1. tetragonal Cu₂TlSe₂ in I4/mmm, No. 139: GGA-PBE volume 22 Å³/atom
2. orthorhombic barium titanium sulfide in Amm2, No. 38: HSE (remark: doubtful: the step to a band edge, which was taken from another method's bands, may not hold here) calculated smallest direct gap 1.091 eV [expt.: BaTiS3 (hexagonal room-temperature phase, P63cm): band gap = 0.3 eV (300 K, scanning tunnelling spectroscopy)]
3. TaNbN2 in P3m1, at 2.5 GPa: GGA-PBEsol density of states within about 0.4 eV of the Fermi level 0.303 states/eV per atom
4. orthorhombic ordered W₀.₅Mo₀.₅O₃ in Pmm2, No. 25: r²SCAN calculated smallest direct gap 0.884 eV
5. stannite-type copper manganese tin sulfide, +0.75% biaxial strain in the (001) plane: HSEsol largest spin moment on one atom 4.159 μB [expt.: unstrained Cu2MnSnS4 (I-42m): ordered moment = 4.28 μB (single crystal, for Mn, 2 K, single-crystal neutron diffraction)]
6. monoclinic CdZn₅S₆ in Cm, No. 8, +2.4% biaxial strain in the (100) plane, other dimensions held: Stillinger-Weber (force field) energy relative to the unstrained cell 12.48 meV/atom, mean in-plane stress, positive in tension 3.951 GPa
7. La4Ni3O8 in I4/mmm: GGA-PBE volume 14 Å³/atom [expt.: volume = 13.72 Å³/atom (diffraction)]
8. hexagonal TiCo₆Ge₆ in P6/mmm, No. 191, -1.5% biaxial strain in the (0001) plane: GGA-PBEsol lattice constant a 4.887 Å, lattice constant c 7.708 Å, density 8.722 g/cm³, mean distance to the nearest neighbour 2.420 Å, shortest distance from Co to its first shell of neighbours 2.380 Å, longest distance from Co to its first shell of neighbours 2.530 Å
9. trigonal ordered MoS₁.₂₅Se₀.₇₅ in P3m1, No. 156: HSE06@PBE calculated band gap 1.0 eV
10. ordered CrI₀.₅Br₂.₅, two-dimensional structure: HSEsol (remark: doubtful) ionization potential 7.3 eV
11. orthorhombic LiAgF₂ in Pmn2₁, No. 31: GGA-PBE electron effective mass 0.73 m_e
12. In3Al2P5 in R3m, +2.4% biaxial strain in the (0001) plane, other dimensions held: MACE-MPA-0 (machine-learned potential) energy relative to the unstrained cell 15.80 meV/atom, mean in-plane stress, positive in tension 4.131 GPa
13. beta-magnesium arsenide in P3̄m1, No. 164: GGA-PBEsol (remark: without LO-TO splitting) highest zone-center phonon 285 cm-1
14. tetragonal Sr₂PdHgO₄ in P4/mmm, No. 123: GGA-PBEsol density 6.385 g/cm³, mean distance to the nearest neighbour 2.133 Å, lattice constant a 3.898 Å, lattice constant c 9.352 Å, mean distance from the Sr site to its 8 nearest neighbours 2.764 Å
15. rhombohedral SnPbGe₂ in R3m, No. 160: vdW-DF2 formation energy 0.1 eV/atom
16. PbTe in P63/mmc: PET-MAD-S 1.6 (machine-learned potential) energy relative to the rocksalt structure 31.66 meV/atom
17. monoclinic TiPdSi₂ in P2₁/m, No. 11, -1.2% biaxial strain in the (100) plane: TPSS density of states within about 0.2 eV of the Fermi level 0.324 states/eV per atom
18. wurtzite aluminum nitride in P6₃mc, No. 186: rSCAN calculated band gap 5.0 eV [expt.: band gap = 6.2 eV (adamantine, 300 K)]
19. L10 PtFe in P4/mmm, No. 123: MEAM (force field) volume 13 Å³/atom [expt.: volume = 13.70 Å³/atom (diffraction)]
20. trigonal ZrMoN₂ in P3̄m1, No. 164, -3% biaxial strain in the (0001) plane: GGA-PBE lattice constant a 2.881 Å, lattice constant c 5.935 Å, density 8.375 g/cm³, mean distance to the nearest neighbour 2.200 Å, shortest distance from Zr to its first shell of neighbours 2.290 Å, longest distance from Zr to its first shell of neighbours 2.290 Å
21. cubic PtSTe in F4̄3m, No. 216: WC volume 25 Å³/atom
22. monoclinic ordered Mg₀.₅Zn₀.₅O in Pm, No. 6, +1% biaxial strain in the (010) plane: GGA-PBEsol volume 12 Å³/atom
23. tetragonal Ga₂AsBi in P4̄m2, No. 115, -2.25% biaxial strain in the (110) plane: AM05 volume 27 Å³/atom
24. thiospinel magnesium thiochromite, on the lattice of CdCr2S4: r²SCAN largest spin moment on one atom 3.090 μB